YScAlN3 (space group P3m1), on the lattice of YScGaN3 / r²SCAN / Hill-averaged shear modulus GH 100.4 GPa / E_Hill 253.8 GPa / C11 330.0 GPa / C12 119.0 GPa / C13 77.05 GPa
VIrSi2 (space group Pmc21), -3% biaxial strain in the (001) plane / GGA-PBEsol / cell volume per atom 13.0 A^3/atom
VHf3SSe7, ultrathin sheet, on the lattice of Hf3ZrSSe7 / GGA-PBEsol / total magnetic moment per atom 0.09 μB per atom
Sr3NbRu2O9 (space group Cmmm), +1% biaxial strain in the (001) plane / GGA-PBE / maximum distance from O to its first-shell neighbors 2.035 Å / ε⊥ (normal to the (001) plane) -0.600 %
lanthanum silver oxysulfide (space group P3m1), at 1 GPa / GGA-PBEsol / cell volume per atom 21.2 A^3/atom [measured: LaAgOS (P4/nmm) at ambient pressure: volume 18.53 Å³/atom (diffraction)]
Zn2SSe (space group P3m1), -1.5% biaxial strain in the (0001) plane / SCAN / computed band gap 1.86 eV
BiSb3Te6, sheet, +1.5% biaxial strain in its plane / HSE / computed minimum direct band gap 1.256 eV
tungsten ditelluride, ultrathin sheet, on the lattice of SnTe2 / AM05 (remark: doubtful: the average over energy may be far from the value at the Fermi level itself, and can even change the other way) / average DOS within approximately ±0.2 eV of the Fermi level 0.749 states/eV per atom